Computed values

optB88-vdW predicts that hexagonal BaTiO3 [P6_3/mmc, no. 194] (remark: doubtful: it includes the strain energy of another functional's geometry) has a formation enthalpy of -3.46 eV atom⁻¹. In experiments on BaTiO3 (P4mm), the formation enthalpy is -1660 kJ/mol, or -3.441 eV/atom (298 K, Barin's thermochemical tables).
HSE06 predicts that Hf8Ni4AsP3 [Cm] has a formation enthalpy of -1.01 eV atom⁻¹.
r2SCAN+SOC gives Ca2Sc2Sb2P [I4/mmm, no. 139] (remark: doubtful: it includes the strain energy of another functional's geometry) a formation enthalpy of -1.23 eV atom⁻¹.
r2SCAN predicts that PbTe2 [I4/mcm, no. 140] has a formation enthalpy of -0.28 eV atom⁻¹.
SOGGA predicts that FeCoNi10 [C2/m] (remark: doubtful: it includes the strain energy of another functional's geometry) has a formation enthalpy of -0.02 eV atom⁻¹.
SevenNet-0 (machine-learned potential) gives ZrTiO4 [P2/c, no. 13] a formation enthalpy of -3.22 eV atom⁻¹. In experiments on ZrTiO4 (Pbcn), the formation enthalpy is -2024.1 kJ/mol (298 K).
LDA gives LaPb [I41/amd] (remark: doubtful: it includes the strain energy of another functional's geometry) a formation enthalpy of -0.58 eV atom⁻¹.
r2SCAN+D3(BJ)-ATM predicts that La8Sb3As2S3 [C2/m, no. 12] has a formation enthalpy of -1.94 eV atom⁻¹.
MACE-MPA-0 (machine-learned potential) predicts that YAgAl4Ge2 [R-3m, no. 166] has a formation enthalpy of -0.27 eV atom⁻¹.
LDA predicts that CaPdO3 [P6322] has a formation enthalpy of -1.86 eV atom⁻¹.
MACE-MPA-0 (machine-learned potential) predicts that MgHg2Te3 [Cmc2_1, no. 36] has a formation enthalpy of -0.42 eV atom⁻¹.
PBEsol gives Sn2GeSiO8 [Imm2] a formation enthalpy of -1.91 eV atom⁻¹.
LDA predicts that CuGa4Al [I4/mcm] (remark: doubtful: it includes the strain energy of another functional's geometry) has a formation enthalpy of -0.04 eV atom⁻¹.
PET-OMat-S (machine-learned potential) gives TiWSi4 [C2/m, no. 12] a formation enthalpy of -0.26 eV atom⁻¹.
HSE06 predicts that Ti3WCo2 [P4/mmm, no. 123] (remark: doubtful: it includes the strain energy of another functional's geometry) has a formation enthalpy of -0.05 eV atom⁻¹.
HSE06 gives RbMgSbBr6 [P312, no. 149] a formation enthalpy of -1.33 eV atom⁻¹.